orthorhombic SiC (#51) (8 GPa) was studied in PET-OMAD-S (machine-learned potential), where its mean atomic volume equals 10.1 Å³/atom. As measured, SiC (R3m) at ambient pressure has a volume of 10.33 Å³/atom (diffraction).